Simulation summary

We ran PBEsol on rhombohedral NiBiO3 (R3c) and found that its average volume per atom is 11 Å³ per atom.

When rhombohedral Rh3IrCaSr (R3m) (+3% biaxial strain in the (11-20) plane) is calculated with PET-MAD-S 1.6 (machine-learned potential), the average volume per atom is 19 Å³ per atom.

We ran PBEsol on cubic SnO2 (Fd-3m) (-2.4% uniaxial strain along [110]) and found that its average volume per atom is 15 Å³ per atom. In experiments on unstrained SnO2 (P42/mnm), the volume is 11.91 Å³/atom (diffraction).

When triclinic C34H42N6NiS4 (P-1) is calculated with HSE06+D3(BJ) (remark: doubtful: the cell isn't fully relaxed), the average volume per atom is 10 Å³ per atom. In the lab, it shows a volume of 10.96 Å³/atom (296 K, diffraction).

We ran r²SCAN+D3(BJ) on rhombohedral HfTeHI (R3m) and found that its average volume per atom is 23 Å³ per atom.

When Cd4ZnHgTe6 (P1) is calculated with Stillinger-Weber (force field), the average volume per atom is 33 Å³ per atom.

When orthorhombic FeCo (Pnma) is calculated with HSE06, the average volume per atom is 12 Å³ per atom. In the lab, FeCo (Pm-3m) shows a volume of 11.66 Å³/atom (diffraction).

When tetragonal AlSr3 (P4/mmm) is calculated with HSE06, the average volume per atom is 43 Å³ per atom.

When trigonal ordered Hf0.5Ti1.5Sn (P-3m1) (P-3m1 order with 43% unlike pairs) is calculated with PBEsol, the average volume per atom is 19 Å³ per atom.

We ran PBEsol on K2SnAs2 (Ibam) (+0.8% uniaxial strain along [010]) and found that its average volume per atom is 33 Å³ per atom.

When N (C2/c) is calculated with BEEF-vdW, the average volume per atom is 22 Å³ per atom.

We ran r2SCAN on trigonal IrCo2TiSi5 (P3m1) (+1% biaxial strain in the (0001) plane) and found that its average volume per atom is 14 Å³ per atom.

When V2Ni (I4/mmm) is calculated with HSE12s, the average volume per atom is 12 Å³ per atom.

When CoPd2Zn (P4mm) is calculated with MACE-MPA-0 (machine-learned potential), the average volume per atom is 14 Å³ per atom.

When hexagonal TiBaO3 (P6_3/mmc) is calculated with PBEsol, the average volume per atom is 14 Å³ per atom. When TiBaO3 (R3m) is measured, the volume is 12.84 Å³/atom (diffraction).

We ran rev-vdW-DF2 on trigonal ReWS2Se2 (P3m1) and found that its average volume per atom is 19 Å³ per atom.